How well do first-principles methods describe α-MnC2O4·2H2O?

Volume: calculated: r2SCAN+U+rVV10 9.33 Å³/atom | measured: 9.98 Å³/atom (diffraction); 10.07 Å³/atom (293 K, diffraction)